NiGeAs in F-43m, No. 216 | DFT-PBE | atomic volume: 17 Å3/atom
WP in P-6m2, No. 187, 2.5 GPa | PET-OMat-S (machine-learned potential) | atomic volume: 14 Å3/atom [observed: WP (Pnma) at ambient pressure: volume 14.39 Å³/atom (diffraction)]
ordered Si<sub>0.5</sub>Ge<sub>0.5</sub> in C2/m, No. 12 | DFT-r2SCAN | atomic volume: 21 Å3/atom
1T-TaS<sub>2</sub> in P-3m1, No. 164 | PBE+D3(BJ) | atomic volume: 18 Å3/atom [observed: TaS2 (Fmm2): volume 35.06 Å³/atom (diffraction)]